Within PBEsol, cuprite (cuprous oxide) (+2.4% (111) biaxial strain) is found to have a volume of 12.8 Å³ per atom. Experimentally, unstrained Cu2O (Pn-3m) has a volume of 12.97 Å³/atom (diffraction).